We ran PET-OMat-S (machine-learned potential) on ZrTiSiGe in Pmm2 and found that its formation energy is -0.52 eV per atom.
We ran DFT (PBE) on β-tridymite silica (biaxial ε_∥ = +0.8%, (10-10) plane) (remark: doubtful) and found that its hole mass (harmonic mean over directions) is 1.490 m_e.
When Sr2RuNbO6 in I4/m (uniaxially strained by -2% along [110]) is calculated with DFT (PBEsol), the net magnetic moment is 0.10 μB per atom.
We ran DFT (PBE) on platinum(II) sulfide in P4_2/m and found that its volume is 17.5 Å³ per atom. When PtS (P42/mmc) is measured, the volume is 18.36 Å³/atom (diffraction).